[hybrid DFT (HSE06)] Sr4CrFeO6 (strontium chromium iron oxide) [C2/m]: total magnetic moment per atom = 0.00 μB per atom
[DFT (r2SCAN)] intermetallic Ti2PdNi3Al2 [P3m1]: density of electronic states g(E) within roughly 0.2 eV on either side of the Fermi level = 0.660 states/eV per atom
[r²SCAN+rVV10] PbZnS2 (lead zinc sulfide) [I-42d] (remark: doubtful): electron effective mass m* = 0.45 mₑ
[hybrid DFT (HSE06)] RbKAgAs (rubidium potassium silver arsenide) [P21/m]: calculated direct band gap = 1.785 eV, directional harmonic mean hole mass ⟨1/mh*⟩⁻¹ = 2.252 mₑ
[DFT (r2SCAN)] MgAg2SiTeSe3 [Cm]: cell volume per atom = 26.5 A^3/atom
[HSE06+D3] C24H20Si [P-421c], +1% (110) biaxial strain: cell volume per atom = 9.9 A^3/atom; vs experimental value: unstrained C24H20Si (P-421c): volume = 10.29 Å³/atom (293 K, diffraction)
[DFT (LDA)] Sn2ZrPbO6 [P4mm], at 5 GPa: calculated direct band gap = 2.274 eV
[DFT-PBEsol] In2Ga3P4As [Cm], under 2 GPa: cell volume per atom = 22.0 A^3/atom
[DFT (r2SCAN)] Ag3NO3Se [R3c], uniaxially strained by +1% along [1-100]: total energy per atom referenced to zero strain = 0.094 meV per atom, tension-positive uniaxial stress = 0.271 GPa
[DFT (LDA)] IrPd3Ge2Si2 [P4mm]: density of electronic states g(E) within roughly 0.2 eV on either side of the Fermi level = 0.209 states/eV per atom
[hybrid DFT (HSE06)] NbVO5 [P4/nmm]: calculated band gap = 3.05 eV
[mBJ] C10H5Cl2NO2 [P-1], under 3 GPa: calculated band gap = 3.18 eV
[DFT (r2SCAN)] In5Ga2P6As [R3m]: electron effective mass m* = 0.09 mₑ
[PBEsol+SOC] GdAgOSe [P4/nmm], at the lattice parameters of LaAgOSe: maximum local spin moment = 6.729 Bohr magnetons, largest orbital moment magnitude on any atom = 0.028 Bohr magnetons
[r²SCAN+rVV10] PbGe2Cl6 [C2/m]: electron effective mass m* = 0.54 mₑ
[TM] Ti6Y2N (titanium yttrium nitride) [P-3m1], at the lattice parameters of Ti6In2N: calculated band gap = 0.00 eV
[DFT (r2SCAN)] CaMgHg2Al2 [P-3m1]: density of electronic states g(E) within roughly 0.2 eV on either side of the Fermi level = 0.297 states/eV per atom
[HSEsol] Ga2STe2 [Imm2]: calculated band gap = 2.28 eV
[DFT (r2SCAN)] ScTiHfN (scandium titanium hafnium nitride) [P-3m1]: cell volume per atom = 16.0 A^3/atom
[DFT-PBEsol] intermetallic MnFePdNi5 [P4/mmm]: total magnetic moment per atom = 1.20 μB per atom
[DFT (r2SCAN)] MgMn3SeTe3 [Amm2] (remark: not the ground state): cell volume per atom = 30.9 A^3/atom
[CAM-B3LYP] MgZnSe2 (magnesium zinc selenide) [Pmn21] (remark: doubtful: it includes the strain energy of another functional's geometry): total-energy difference E − E(ordered I-42d) = 0.230 meV per atom
[DFT-PBEsol] Ti2Nb2CrN5 (titanium niobium chromium nitride) [R-3m], R-3m configuration, 14% heteroatomic pairs: density of electronic states g(E) within roughly 0.4 eV on either side of the Fermi level = 0.456 states/eV per atom, electron spin polarization in an energy window around EF = 3.15 %, maximum local spin moment = 1.917 Bohr magnetons, energy per atom referenced to the R-3m-ordered phase with 29% unlike pairs = 10.30 meV per atom
[hybrid DFT (HSE06)] Sc6TeO12 [R-3]: lattice parameter along the a axis = 9.259 angstrom, unit cell dimension c = 8.737 angstrom, density = 4.525 g/cc, nearest-neighbor distance averaged over all atoms = 1.993 angstrom; vs experimental value: a = 9.245, c = 8.734 Å (rhombohedral, 298 K, powder XRD)